C54 TiSi2 (Fddd) by LAK → unit cell dimension a 4.795 angstrom, unit-cell parameter b 8.244 angstrom, unit-cell edge length c 8.551 angstrom; vs measured: a = 4.8, b = 8.27, c = 8.55 Å (quoted from Rosenkranz and Frommeyer, on the paper's own axes)
kyawthuite (BiO4Sb) by BLYP → unit cell dimension a 12.331 angstrom, unit-cell parameter b 5.025 angstrom, unit-cell edge length c 5.776 angstrom, lattice angle β 101.74 °; vs measured: b = 4.878 Å (single crystal, single-crystal XRD, on the paper's own axes)
CoSb3 skutterudite by r²SCAN → unit cell dimension a 9.061 angstrom; vs measured: a = 9.039 Å
monoclinic Bi4Pb7Se13 (C2/m, No. 12) by r²SCAN → unit cell dimension a 14.201 angstrom, unit-cell parameter b 4.254 angstrom, unit-cell edge length c 23.876 angstrom, lattice angle β 96.79 °; vs measured: a = 13.991, b = 4.262, c = 23.432 Å (300 K, on the paper's own axes)